Computed values

At the PBEsol level, CoCu (R$\bar{3}$m, #166) shows a ΔE$_{f}$ of 0.1 eV atom⁻¹.

At the LDA level, CdGeTe$_{2}$ (I4/mcm, #140) (remark: doubtful: it includes the strain energy of another functional's geometry) shows a ΔE$_{f}$ of 0.1 eV atom⁻¹.

According to TPSS, LiInO$_{2}$ (lithium indium oxide) (R$\bar{3}$m, #166) (remark: doubtful: it includes the strain energy of another functional's geometry) has a ΔE$_{f}$ of -1.7 eV atom⁻¹.

At the PBEsol level, FeLa$_{2}$O$_{6}$Sc (P4/mmm, #123) shows a ΔE$_{f}$ of -2.9 eV atom⁻¹.

According to PBEsol, ZrSiO$_{4}$ (zirconium orthosilicate) (P2, #3) has a ΔE$_{f}$ of -3.0 eV atom⁻¹. When ZrSiO4 (I41/amd) is measured, the formation enthalpy is -3.514 eV per atom.

At the PBE level, CoMgO$_{6}$Ti$_{2}$ (R3, #146) (remark: doubtful) shows a ΔE$_{f}$ of -2.5 eV atom⁻¹.

At the PET-MAD-S 1.6 (machine-learned potential) level, ordered Si$_{1.5}$Ge$_{1.5}$N$_{4}$ (C2, #5) shows a ΔE$_{f}$ of -0.7 eV atom⁻¹.

According to PW91, GaAl5N6 (P3m1) (remark: doubtful: it includes the strain energy of another functional's geometry) has a ΔE$_{f}$ of -1.2 eV atom⁻¹.

According to PET-OMAD-S (machine-learned potential), a 2D form of SSeZr has a ΔE$_{f}$ of -1.5 eV atom⁻¹.

At the SevenNet-0 (machine-learned potential) level, O$_{2}$SSnTi (P4/mmm, #123) shows a ΔE$_{f}$ of -1.7 eV atom⁻¹.

According to r2SCAN+D3(BJ), S$_{2}$Se$_{4}$Sn$_{3}$ (P$\bar{3}$m1, #164) (P$\bar{3}$m1-type order, 33% pairs of dissimilar atoms) has a ΔE$_{f}$ of -0.5 eV atom⁻¹.

At the revPBE level, ordered Mg$_{0.5}$Zn$_{0.5}$SiO$_{3}$ (R3, #146) (remark: doubtful: it includes the strain energy of another functional's geometry) shows a ΔE$_{f}$ of -2.2 eV atom⁻¹.

At the PET-OMAD-S (machine-learned potential) level, AlGa$_{2}$P$_{3}$ (Cm, #8) (Cm-type order, 39% pairs of dissimilar atoms) shows a ΔE$_{f}$ of -0.5 eV atom⁻¹.

According to SevenNet-l3i5 (machine-learned potential), Al$_{4}$Ni$_{3}$Pt (Pm, #6) has a ΔE$_{f}$ of -0.7 eV atom⁻¹.

At the SevenNet-0 (machine-learned potential) level, BaNb$_{3}$O$_{9}$Sr$_{2}$ (P4/mmm, #123) shows a ΔE$_{f}$ of -2.8 eV atom⁻¹.

At the PBEsol level, Cu3Au-type Ag$_{3}$Au shows a ΔE$_{f}$ of 0.0 eV atom⁻¹.

According to r2SCAN+D3(BJ), AuBiF4 (Cmmm) has a ΔE$_{f}$ of -1.7 eV atom⁻¹.

At the LDA level, Au$_{2}$Pt (Cmcm, #63) (remark: doubtful: it includes the strain energy of another functional's geometry) shows a ΔE$_{f}$ of 0.1 eV atom⁻¹.

According to PBE, AuGaSc (P6$_{3}$mc, #186) has a ΔE$_{f}$ of -0.7 eV atom⁻¹.

According to PBE, AgNiSb (Pna21) has a ΔE$_{f}$ of 0.0 eV atom⁻¹.

According to LDA, h-boron nitride (P6$_{3}$/mmc, #194) has a ΔE$_{f}$ of -1.5 eV atom⁻¹. Experiment gives it a formation enthalpy of -252.5 kJ/mol (hexagonal, 298 K).

At the PBE+U level, YV3B4O12 (R32) shows a ΔE$_{f}$ of -2.9 eV atom⁻¹.

At the PBE level, S$_{5}$TaV (Cmmm, #65) shows a ΔE$_{f}$ of -0.5 eV atom⁻¹.

At the r²SCAN level, Al3InGa2N6 (P3m1) shows a ΔE$_{f}$ of -1.0 eV atom⁻¹.

According to r²SCAN, Ge2Bi2Te5 (Cm) (remark: doubtful: it includes the strain energy of another functional's geometry) has a ΔE$_{f}$ of -0.1 eV atom⁻¹. In experiments on Ge2Bi2Te5 (P-3m1), the formation enthalpy is -210 kJ/mol (powder, 298 K, EMF of concentration cells).

At the rSCAN level, CsPbI$_{3}$ (cesium lead triiodide) (Amm2, #38) (remark: doubtful: it includes the strain energy of another functional's geometry) shows a ΔE$_{f}$ of -1.3 eV atom⁻¹. In the lab, CsPbI3 (Pnma) shows a formation enthalpy of -538.9 kJ/mol (solution calorimetry in DMSO).

At the PET-OMat-S (machine-learned potential) level, a 2D form of S$_{2}$Se$_{2}$VW shows a ΔE$_{f}$ of -0.7 eV atom⁻¹.

According to PET-OMAD-S (machine-learned potential), BInN$_{4}$Sc$_{2}$ (P3m1, #156) has a ΔE$_{f}$ of -0.8 eV atom⁻¹.

At the MACE-MPA-0 (machine-learned potential) level, BiO$_{6}$PbSb (P312, #149) shows a ΔE$_{f}$ of -1.3 eV atom⁻¹.

According to PBE, Al$_{5}$Nb$_{3}$ (Pmmm, #47) (remark: doubtful: it includes the strain energy of another functional's geometry) has a ΔE$_{f}$ of -0.3 eV atom⁻¹.

At the PBE level, ScTaO$_{4}$ (scandium tantalate) (P$\bar{4}$m2, #115) shows a ΔE$_{f}$ of -3.0 eV atom⁻¹.

According to PBE, BaCaZr2O6 (P4/mmm) (remark: doubtful: it includes the strain energy of another functional's geometry) has a ΔE$_{f}$ of -3.4 eV atom⁻¹.